- SmAlO₃ perovskite: DFT-HSE06 (remark: of the electrons alone, at long wavelengths) index of refraction 1.98, optical birefringence 0.0323
- Ba₄Ag₃Ge₂₀ (#223): MS2 E_form -0.28 eV atom⁻¹
- cassiterite (SnO₂): r²SCAN+rVV10 (remark: the highest polar mode's) TO phonon wavenumber at the Brillouin zone centre 608 1/cm
- Ca2MgSi2O7 (P-421m): AM05 V/N 12.8 A^3/atom [measured: volume 12.93 Å³/atom (diffraction)]
- Cs2SO4 (Pnma): MACE-MPA-0 (a learned potential that was trained on PBE), at its own relaxed structure and not DFT's E_form -1.82 eV atom⁻¹ [measured: formation enthalpy -1443 kJ/mol (298 K)]
- ilmenite FeTiO3 (R-3): vdW-DF2 total magnetic moment per atom 0.80 μ_B/atom
- A15 Mo3Ga (Pm-3n): DFT-r2SCAN cohesive energy 5.11 eV atom⁻¹
- pyrite-type OsS₂: RPBE unit-cell edge length a 5.691 angstrom [measured: a = 5.607 Å (pyrite)]